Calculated properties

Experimentally, SrTiO3 (Pm-3m) has a density of 5110 kg/m³, or 5.11 g/cm³ (298 K) and a = 3.905 Å (cubic perovskite, single crystal, XRD). DFT (PBEsol) predicts that cubic perovskite SrTiO₃ has a calculated density of 5.171 g/cm^3, an average nearest-neighbor distance of 2.107 Å, an a-axis lattice constant of 3.891 Å and a ⟨d_NN⟩ (Ti site, 6-fold coordination) of 1.946 Å. DFT-LDA gives ZnSnN₂ (No. 160) a calculated density of 6.706 g/cm^3, an average nearest-neighbor distance of 2.019 Å, an a-axis lattice constant of 3.352 Å, a unit cell dimension c of 16.20 Å and a ⟨d_NN⟩ (Sn site, 4-fold coordination) of 2.073 Å. DFT (PBE) gives Si3Ge5 (Cm) a calculated density of 4.156 g/cm^3, an average nearest-neighbor distance of 2.414 Å, an a-axis lattice constant of 14.79 Å, a b-axis lattice constant of 3.970 Å, a unit cell dimension c of 6.873 Å and a conventional-cell β of 117.7 degrees. DFT (PBEsol) predicts that YPt₂SnP (No. 129) has a calculated density of 10.90 g/cm^3, an average nearest-neighbor distance of 2.631 Å, an a-axis lattice constant of 4.394 Å, a unit cell dimension c of 9.924 Å and a ⟨d_NN⟩ (Sn site, 5-fold coordination) of 2.625 Å. When PbTiO3 (P4mm) is measured, the density is 7.9 g/cm³ (single crystal). DFT (PBEsol) gives PbTiO3 (Amm2) a calculated density of 8.177 g/cm^3, an average nearest-neighbor distance of 1.988 Å, an a-axis lattice constant of 3.889 Å, a b-axis lattice constant of 5.581 Å and a unit cell dimension c of 5.672 Å. DFT (PBEsol) predicts that CuCoNi (No. 107) has a calculated density of 9.367 g/cm^3, an average nearest-neighbor distance of 2.426 Å, an a-axis lattice constant of 2.464 Å and a ⟨d_NN⟩ (Cu site, 12-fold coordination) of 2.498 Å. DFT (PBEsol) gives ScAl₃O₆ (No. 146) a calculated density of 3.986 g/cm^3, an average nearest-neighbor distance of 1.888 Å, an a-axis lattice constant of 4.921 Å, a unit cell dimension c of 13.22 Å and a ⟨d_NN⟩ (Sc site, 6-fold coordination) of 2.107 Å. In the lab, HfO2 (phase not stated) shows a density of 10.108 g/cm³ (X-ray diffraction). DFT (PBEsol) predicts that anatase HfO2 (I41/amd) has a calculated density of 8.467 g/cm^3, an average nearest-neighbor distance of 2.048 Å, an a-axis lattice constant of 3.973 Å, a unit cell dimension c of 10.46 Å and a shortest Hf nearest-neighbor distance of 2.048 Å. DFT (PBE) predicts that TiSiC₂ (No. 160) has a calculated density of 3.506 g/cm^3, an average nearest-neighbor distance of 1.939 Å, an a-axis lattice constant of 3.192 Å, a unit cell dimension c of 16.11 Å and a ⟨d_NN⟩ (Ti site, 4-fold coordination) of 2.026 Å. DFT (PBE) gives Zn₃Se₂Te (No. 44) a calculated density of 5.255 g/cm^3, an average nearest-neighbor distance of 2.511 Å, an a-axis lattice constant of 4.162 Å, a b-axis lattice constant of 12.47 Å, a unit cell dimension c of 5.864 Å and a ⟨d_NN⟩ (Zn site, 4-fold coordination) of 2.547 Å. DFT (PBE) predicts that TiTaRu2 (P2/m) has a calculated density of 11.31 g/cm^3, an average nearest-neighbor distance of 2.659 Å, an a-axis lattice constant of 4.481 Å, a b-axis lattice constant of 2.975 Å, a unit cell dimension c of 5.185 Å and a conventional-cell β of 113.7 degrees. When Ni (Fm-3m) is measured, the density is 8.9 g/cm³ (fcc, 298 K) and a = 3.524 Å (powder, standard reference value, from (222) reflection, X-ray diffraction). DFT-LDA predicts that Ni (No. 225) has a calculated density of 9.705 g/cm^3, an average nearest-neighbor distance of 2.422 Å, an a-axis lattice constant of 3.425 Å and a ⟨d_NN⟩ (Ni site, 12-fold coordination) of 2.422 Å.